Calculations on monoclinic CsNa2CuAg2Sb2 (C2/m, no. 12) with r²SCAN+rVV10, harmonic yield a minimum optical phonon frequency at q = 0 (r2SCAN, imaginary given as negative) of 46 cm⁻¹, a highest optical phonon frequency at the Gamma point calculated with r2SCAN without LO/TO splitting of 241 cm⁻¹, an ω_min at cell-doubling q-points (r2SCAN, negative if imaginary) of 22 cm⁻¹, a r2SCAN most negative phonon frequency (0 if no imaginary modes) of 0 cm⁻¹, a highest phonon frequency calculated with r2SCAN of 245 cm⁻¹ and an average phonon frequency ⟨ω⟩ calculated with r2SCAN of 104 cm⁻¹.
With r²SCAN+rVV10, harmonic, we obtain for tetragonal Ba2Y2Sc6In4O3 (I4/mmm, no. 139) a minimum optical phonon frequency at q = 0 (r2SCAN, imaginary given as negative) of 42 cm⁻¹, a highest optical phonon frequency at the Gamma point calculated with r2SCAN without LO/TO splitting of 471 cm⁻¹, an ω_min at cell-doubling q-points (r2SCAN, negative if imaginary) of 16 cm⁻¹, a r2SCAN most negative phonon frequency (0 if no imaginary modes) of 0 cm⁻¹, a highest phonon frequency calculated with r2SCAN of 471 cm⁻¹ and an average phonon frequency ⟨ω⟩ calculated with r2SCAN of 181 cm⁻¹.
With r²SCAN, harmonic, we obtain for rhombohedral ZnTa2O6 (R3, no. 146) a minimum optical phonon frequency at q = 0 (r2SCAN, imaginary given as negative) of 98 cm⁻¹, a highest optical phonon frequency at the Gamma point calculated with r2SCAN without LO/TO splitting of 937 cm⁻¹, an ω_min at cell-doubling q-points (r2SCAN, negative if imaginary) of 59 cm⁻¹, a r2SCAN most negative phonon frequency (0 if no imaginary modes) of 0 cm⁻¹, a highest phonon frequency calculated with r2SCAN of 955 cm⁻¹ and an average phonon frequency ⟨ω⟩ calculated with r2SCAN of 355 cm⁻¹.
Calculations on SrBi3 (Pm-3m) with r²SCAN+rVV10, harmonic yield a minimum optical phonon frequency at q = 0 (r2SCAN, imaginary given as negative) of 58 cm⁻¹, a highest optical phonon frequency at the Gamma point calculated with r2SCAN without LO/TO splitting of 120 cm⁻¹, an ω_min at cell-doubling q-points (r2SCAN, negative if imaginary) of 13 cm⁻¹, a r2SCAN most negative phonon frequency (0 if no imaginary modes) of 0 cm⁻¹, a highest phonon frequency calculated with r2SCAN of 120 cm⁻¹ and an average phonon frequency ⟨ω⟩ calculated with r2SCAN of 63 cm⁻¹.
Calculations on tetragonal LaNb2Al4 (I4/mmm, no. 139) with r²SCAN, harmonic yield a minimum optical phonon frequency at q = 0 (r2SCAN, imaginary given as negative) of 119 cm⁻¹, a highest optical phonon frequency at the Gamma point calculated with r2SCAN without LO/TO splitting of 339 cm⁻¹, an ω_min at cell-doubling q-points (r2SCAN, negative if imaginary) of 42 cm⁻¹, a r2SCAN most negative phonon frequency (0 if no imaginary modes) of 0 cm⁻¹, a highest phonon frequency calculated with r2SCAN of 343 cm⁻¹ and an average phonon frequency ⟨ω⟩ calculated with r2SCAN of 203 cm⁻¹.
With r²SCAN, harmonic, we obtain for Ti5C3O2 (C2/m) a minimum optical phonon frequency at q = 0 (r2SCAN, imaginary given as negative) of 159 cm⁻¹, a highest optical phonon frequency at the Gamma point calculated with r2SCAN without LO/TO splitting of 691 cm⁻¹, an ω_min at cell-doubling q-points (r2SCAN, negative if imaginary) of 86 cm⁻¹, a r2SCAN most negative phonon frequency (0 if no imaginary modes) of 0 cm⁻¹, a highest phonon frequency calculated with r2SCAN of 692 cm⁻¹ and an average phonon frequency ⟨ω⟩ calculated with r2SCAN of 396 cm⁻¹.
With r²SCAN, harmonic, we obtain for tetragonal Ac4Bi2MgO4 (I4/mmm, no. 139) a minimum optical phonon frequency at q = 0 (r2SCAN, imaginary given as negative) of 27 cm⁻¹, a highest optical phonon frequency at the Gamma point calculated with r2SCAN without LO/TO splitting of 481 cm⁻¹, an ω_min at cell-doubling q-points (r2SCAN, negative if imaginary) of 16 cm⁻¹, a r2SCAN most negative phonon frequency (0 if no imaginary modes) of 0 cm⁻¹, a highest phonon frequency calculated with r2SCAN of 497 cm⁻¹ and an average phonon frequency ⟨ω⟩ calculated with r2SCAN of 189 cm⁻¹.
With r²SCAN, harmonic, we obtain for triclinic Mg5Ta4O15 (P1, no. 1) a minimum optical phonon frequency at q = 0 (r2SCAN, imaginary given as negative) of 81 cm⁻¹, a highest optical phonon frequency at the Gamma point calculated with r2SCAN without LO/TO splitting of 865 cm⁻¹, an ω_min at cell-doubling q-points (r2SCAN, negative if imaginary) of 41 cm⁻¹, a r2SCAN most negative phonon frequency (0 if no imaginary modes) of 0 cm⁻¹, a highest phonon frequency calculated with r2SCAN of 866 cm⁻¹ and an average phonon frequency ⟨ω⟩ calculated with r2SCAN of 390 cm⁻¹.
With r²SCAN, harmonic, we obtain for monoclinic TaAsO5 (C2, no. 5) a minimum optical phonon frequency at q = 0 (r2SCAN, imaginary given as negative) of 94 cm⁻¹, a highest optical phonon frequency at the Gamma point calculated with r2SCAN without LO/TO splitting of 1020 cm⁻¹, an ω_min at cell-doubling q-points (r2SCAN, negative if imaginary) of 31 cm⁻¹, a r2SCAN most negative phonon frequency (0 if no imaginary modes) of 0 cm⁻¹, a highest phonon frequency calculated with r2SCAN of 1038 cm⁻¹ and an average phonon frequency ⟨ω⟩ calculated with r2SCAN of 407 cm⁻¹.
With r²SCAN, harmonic, we obtain for Ga3F8 (C2/c) a minimum optical phonon frequency at q = 0 (r2SCAN, imaginary given as negative) of 25 cm⁻¹, a highest optical phonon frequency at the Gamma point calculated with r2SCAN without LO/TO splitting of 660 cm⁻¹, an ω_min at cell-doubling q-points (r2SCAN, negative if imaginary) of 16 cm⁻¹, a r2SCAN most negative phonon frequency (0 if no imaginary modes) of 0 cm⁻¹, a highest phonon frequency calculated with r2SCAN of 661 cm⁻¹ and an average phonon frequency ⟨ω⟩ calculated with r2SCAN of 298 cm⁻¹.
With r²SCAN, harmonic, we obtain for monoclinic Hf3AsN3 (C2/m, no. 12) a minimum optical phonon frequency at q = 0 (r2SCAN, imaginary given as negative) of 62 cm⁻¹, a highest optical phonon frequency at the Gamma point calculated with r2SCAN without LO/TO splitting of 752 cm⁻¹, an ω_min at cell-doubling q-points (r2SCAN, negative if imaginary) of 36 cm⁻¹, a r2SCAN most negative phonon frequency (0 if no imaginary modes) of 0 cm⁻¹, a highest phonon frequency calculated with r2SCAN of 762 cm⁻¹ and an average phonon frequency ⟨ω⟩ calculated with r2SCAN of 311 cm⁻¹.
With r²SCAN, harmonic, we obtain for cubic Sr3Al2Si3O12 (Ia-3d, no. 230) a minimum optical phonon frequency at q = 0 (r2SCAN, imaginary given as negative) of 104 cm⁻¹, a highest optical phonon frequency at the Gamma point calculated with r2SCAN without LO/TO splitting of 968 cm⁻¹, an ω_min at cell-doubling q-points (r2SCAN, negative if imaginary) of 99 cm⁻¹, a r2SCAN most negative phonon frequency (0 if no imaginary modes) of 0 cm⁻¹, a highest phonon frequency calculated with r2SCAN of 970 cm⁻¹ and an average phonon frequency ⟨ω⟩ calculated with r2SCAN of 451 cm⁻¹.
With r²SCAN, harmonic, we obtain for Nb4N5 (I4/m) a minimum optical phonon frequency at q = 0 (r2SCAN, imaginary given as negative) of 126 cm⁻¹, a highest optical phonon frequency at the Gamma point calculated with r2SCAN without LO/TO splitting of 651 cm⁻¹, an ω_min at cell-doubling q-points (r2SCAN, negative if imaginary) of 96 cm⁻¹, a r2SCAN most negative phonon frequency (0 if no imaginary modes) of 0 cm⁻¹, a highest phonon frequency calculated with r2SCAN of 679 cm⁻¹ and an average phonon frequency ⟨ω⟩ calculated with r2SCAN of 376 cm⁻¹.
With r²SCAN, harmonic, we obtain for CaIr2Si2 (P4/nmm) a minimum optical phonon frequency at q = 0 (r2SCAN, imaginary given as negative) of 66 cm⁻¹, a highest optical phonon frequency at the Gamma point calculated with r2SCAN without LO/TO splitting of 430 cm⁻¹, an ω_min at cell-doubling q-points (r2SCAN, negative if imaginary) of 36 cm⁻¹, a r2SCAN most negative phonon frequency (0 if no imaginary modes) of 0 cm⁻¹, a highest phonon frequency calculated with r2SCAN of 436 cm⁻¹ and an average phonon frequency ⟨ω⟩ calculated with r2SCAN of 215 cm⁻¹.
Calculations on HgIn14Ge6S28 (P-1) with r²SCAN, harmonic yield a minimum optical phonon frequency at q = 0 (r2SCAN, imaginary given as negative) of 9 cm⁻¹, a highest optical phonon frequency at the Gamma point calculated with r2SCAN without LO/TO splitting of 324 cm⁻¹, an ω_min at cell-doubling q-points (r2SCAN, negative if imaginary) of -23 cm⁻¹, a r2SCAN most negative phonon frequency (0 if no imaginary modes) of -23 cm⁻¹ and a highest phonon frequency calculated with r2SCAN of 326 cm⁻¹.
With r²SCAN, harmonic, we obtain for calcite-type InBO3 (element: O) a minimum optical phonon frequency at q = 0 (r2SCAN, imaginary given as negative) of 155 cm⁻¹, a highest optical phonon frequency at the Gamma point calculated with r2SCAN without LO/TO splitting of 1239 cm⁻¹, an ω_min at cell-doubling q-points (r2SCAN, negative if imaginary) of 91 cm⁻¹, a r2SCAN most negative phonon frequency (0 if no imaginary modes) of 0 cm⁻¹, a highest phonon frequency calculated with r2SCAN of 1389 cm⁻¹ and an average phonon frequency ⟨ω⟩ calculated with r2SCAN of 524 cm⁻¹.
With r²SCAN+rVV10, harmonic, we obtain for monoclinic CsHf2Te3Se (P21/m, no. 11) a minimum optical phonon frequency at q = 0 (r2SCAN, imaginary given as negative) of -15 cm⁻¹, a highest optical phonon frequency at the Gamma point calculated with r2SCAN without LO/TO splitting of 203 cm⁻¹, an ω_min at cell-doubling q-points (r2SCAN, negative if imaginary) of -14 cm⁻¹ and a highest phonon frequency calculated with r2SCAN of 208 cm⁻¹.
Calculations on hexagonal MgCo3B2 (P6/mmm, no. 191) with r²SCAN, harmonic yield a minimum optical phonon frequency at q = 0 (r2SCAN, imaginary given as negative) of 121 cm⁻¹, a highest optical phonon frequency at the Gamma point calculated with r2SCAN without LO/TO splitting of 698 cm⁻¹, an ω_min at cell-doubling q-points (r2SCAN, negative if imaginary) of 70 cm⁻¹, a r2SCAN most negative phonon frequency (0 if no imaginary modes) of 0 cm⁻¹, a highest phonon frequency calculated with r2SCAN of 759 cm⁻¹ and an average phonon frequency ⟨ω⟩ calculated with r2SCAN of 344 cm⁻¹.
Calculations on tetragonal K4Hg2PoSe (I41/amd, no. 141) with r²SCAN+rVV10, harmonic yield a minimum optical phonon frequency at q = 0 (r2SCAN, imaginary given as negative) of 20 cm⁻¹, a highest optical phonon frequency at the Gamma point calculated with r2SCAN without LO/TO splitting of 149 cm⁻¹, an ω_min at cell-doubling q-points (r2SCAN, negative if imaginary) of 20 cm⁻¹, a r2SCAN most negative phonon frequency (0 if no imaginary modes) of 0 cm⁻¹, a highest phonon frequency calculated with r2SCAN of 150 cm⁻¹ and an average phonon frequency ⟨ω⟩ calculated with r2SCAN of 81 cm⁻¹.
With r²SCAN, harmonic, we obtain for monoclinic Y5TaN6 (C2/m, no. 12) a minimum optical phonon frequency at q = 0 (r2SCAN, imaginary given as negative) of 114 cm⁻¹, a highest optical phonon frequency at the Gamma point calculated with r2SCAN without LO/TO splitting of 574 cm⁻¹, an ω_min at cell-doubling q-points (r2SCAN, negative if imaginary) of 81 cm⁻¹, a r2SCAN most negative phonon frequency (0 if no imaginary modes) of 0 cm⁻¹, a highest phonon frequency calculated with r2SCAN of 574 cm⁻¹ and an average phonon frequency ⟨ω⟩ calculated with r2SCAN of 308 cm⁻¹.
With r²SCAN, harmonic, we obtain for Ca2Cd15Al2Si6O32 (P-1) a minimum optical phonon frequency at q = 0 (r2SCAN, imaginary given as negative) of 41 cm⁻¹, a highest optical phonon frequency at the Gamma point calculated with r2SCAN without LO/TO splitting of 934 cm⁻¹, an ω_min at cell-doubling q-points (r2SCAN, negative if imaginary) of 33 cm⁻¹, a r2SCAN most negative phonon frequency (0 if no imaginary modes) of 0 cm⁻¹, a highest phonon frequency calculated with r2SCAN of 967 cm⁻¹ and an average phonon frequency ⟨ω⟩ calculated with r2SCAN of 369 cm⁻¹.
Calculations on ZrCu2Si2 (I4/mmm) with r²SCAN, harmonic yield a minimum optical phonon frequency at q = 0 (r2SCAN, imaginary given as negative) of 150 cm⁻¹, a highest optical phonon frequency at the Gamma point calculated with r2SCAN without LO/TO splitting of 528 cm⁻¹, an ω_min at cell-doubling q-points (r2SCAN, negative if imaginary) of 100 cm⁻¹, a r2SCAN most negative phonon frequency (0 if no imaginary modes) of 0 cm⁻¹, a highest phonon frequency calculated with r2SCAN of 528 cm⁻¹ and an average phonon frequency ⟨ω⟩ calculated with r2SCAN of 235 cm⁻¹.
With r²SCAN, harmonic, we obtain for MnBe2As2 (P-3m1) a minimum optical phonon frequency at q = 0 (r2SCAN, imaginary given as negative) of 101 cm⁻¹, a highest optical phonon frequency at the Gamma point calculated with r2SCAN without LO/TO splitting of 450 cm⁻¹, an ω_min at cell-doubling q-points (r2SCAN, negative if imaginary) of 51 cm⁻¹, a r2SCAN most negative phonon frequency (0 if no imaginary modes) of 0 cm⁻¹, a highest phonon frequency calculated with r2SCAN of 511 cm⁻¹ and an average phonon frequency ⟨ω⟩ calculated with r2SCAN of 249 cm⁻¹.
Calculations on tetragonal Ca4Bi2O (I4/mmm, no. 139) with r²SCAN, harmonic yield a minimum optical phonon frequency at q = 0 (r2SCAN, imaginary given as negative) of 54 cm⁻¹, a highest optical phonon frequency at the Gamma point calculated with r2SCAN without LO/TO splitting of 316 cm⁻¹, an ω_min at cell-doubling q-points (r2SCAN, negative if imaginary) of -19 cm⁻¹, a r2SCAN most negative phonon frequency (0 if no imaginary modes) of -20 cm⁻¹ and a highest phonon frequency calculated with r2SCAN of 402 cm⁻¹.
With r²SCAN, harmonic, we obtain for hexagonal Zr2Nb2C3As (P63/mmc, no. 194) a minimum optical phonon frequency at q = 0 (r2SCAN, imaginary given as negative) of 63 cm⁻¹, a highest optical phonon frequency at the Gamma point calculated with r2SCAN without LO/TO splitting of 619 cm⁻¹, an ω_min at cell-doubling q-points (r2SCAN, negative if imaginary) of 34 cm⁻¹, a r2SCAN most negative phonon frequency (0 if no imaginary modes) of 0 cm⁻¹, a highest phonon frequency calculated with r2SCAN of 624 cm⁻¹ and an average phonon frequency ⟨ω⟩ calculated with r2SCAN of 319 cm⁻¹.
Calculations on trigonal BiNi2O6 (P-31m, no. 162) with r²SCAN, harmonic yield a minimum optical phonon frequency at q = 0 (r2SCAN, imaginary given as negative) of 142 cm⁻¹, a highest optical phonon frequency at the Gamma point calculated with r2SCAN without LO/TO splitting of 633 cm⁻¹, an ω_min at cell-doubling q-points (r2SCAN, negative if imaginary) of -113 cm⁻¹, a r2SCAN most negative phonon frequency (0 if no imaginary modes) of -113 cm⁻¹ and a highest phonon frequency calculated with r2SCAN of 633 cm⁻¹.
With r²SCAN, harmonic, we obtain for orthorhombic Hf2N2Po (Immm, no. 71) a minimum optical phonon frequency at q = 0 (r2SCAN, imaginary given as negative) of 19 cm⁻¹, a highest optical phonon frequency at the Gamma point calculated with r2SCAN without LO/TO splitting of 652 cm⁻¹, an ω_min at cell-doubling q-points (r2SCAN, negative if imaginary) of -30 cm⁻¹, a r2SCAN most negative phonon frequency (0 if no imaginary modes) of -30 cm⁻¹ and a highest phonon frequency calculated with r2SCAN of 765 cm⁻¹.
With r²SCAN, harmonic, we obtain for monoclinic Sc5Ta2N8 (C2/m, no. 12) a minimum optical phonon frequency at q = 0 (r2SCAN, imaginary given as negative) of 102 cm⁻¹, a highest optical phonon frequency at the Gamma point calculated with r2SCAN without LO/TO splitting of 697 cm⁻¹, an ω_min at cell-doubling q-points (r2SCAN, negative if imaginary) of 69 cm⁻¹, a r2SCAN most negative phonon frequency (0 if no imaginary modes) of 0 cm⁻¹, a highest phonon frequency calculated with r2SCAN of 697 cm⁻¹ and an average phonon frequency ⟨ω⟩ calculated with r2SCAN of 383 cm⁻¹.
Calculations on tetragonal ordered CdTe0.5Se0.5 (I-42d, no. 122) with r²SCAN, harmonic yield a minimum optical phonon frequency at q = 0 (r2SCAN, imaginary given as negative) of 39 cm⁻¹, a highest optical phonon frequency at the Gamma point calculated with r2SCAN without LO/TO splitting of 178 cm⁻¹, an ω_min at cell-doubling q-points (r2SCAN, negative if imaginary) of 31 cm⁻¹, a r2SCAN most negative phonon frequency (0 if no imaginary modes) of 0 cm⁻¹, a highest phonon frequency calculated with r2SCAN of 192 cm⁻¹ and an average phonon frequency ⟨ω⟩ calculated with r2SCAN of 110 cm⁻¹.
Calculations on rhombohedral HfO2 (R-3, no. 148) with r²SCAN, harmonic yield a minimum optical phonon frequency at q = 0 (r2SCAN, imaginary given as negative) of 94 cm⁻¹, a highest optical phonon frequency at the Gamma point calculated with r2SCAN without LO/TO splitting of 752 cm⁻¹, an ω_min at cell-doubling q-points (r2SCAN, negative if imaginary) of 50 cm⁻¹, a r2SCAN most negative phonon frequency (0 if no imaginary modes) of 0 cm⁻¹, a highest phonon frequency calculated with r2SCAN of 767 cm⁻¹ and an average phonon frequency ⟨ω⟩ calculated with r2SCAN of 361 cm⁻¹. Experiment gives HfO2 (P21/c) a highest zone-centre phonon of 773 cm⁻¹ (Raman scattering).
Calculations on cubic La3Bi2Ga3O12 (Ia-3d, no. 230) with r²SCAN, harmonic yield a minimum optical phonon frequency at q = 0 (r2SCAN, imaginary given as negative) of 47 cm⁻¹, a highest optical phonon frequency at the Gamma point calculated with r2SCAN without LO/TO splitting of 654 cm⁻¹, an ω_min at cell-doubling q-points (r2SCAN, negative if imaginary) of 49 cm⁻¹, a r2SCAN most negative phonon frequency (0 if no imaginary modes) of 0 cm⁻¹, a highest phonon frequency calculated with r2SCAN of 654 cm⁻¹ and an average phonon frequency ⟨ω⟩ calculated with r2SCAN of 291 cm⁻¹.
With r²SCAN+rVV10, harmonic, we obtain for Ti9Cd2Tl2Al2C5 (R3m) a minimum optical phonon frequency at q = 0 (r2SCAN, imaginary given as negative) of 26 cm⁻¹, a highest optical phonon frequency at the Gamma point calculated with r2SCAN without LO/TO splitting of 656 cm⁻¹, an ω_min at cell-doubling q-points (r2SCAN, negative if imaginary) of 14 cm⁻¹, a r2SCAN most negative phonon frequency (0 if no imaginary modes) of 0 cm⁻¹, a highest phonon frequency calculated with r2SCAN of 693 cm⁻¹ and an average phonon frequency ⟨ω⟩ calculated with r2SCAN of 315 cm⁻¹.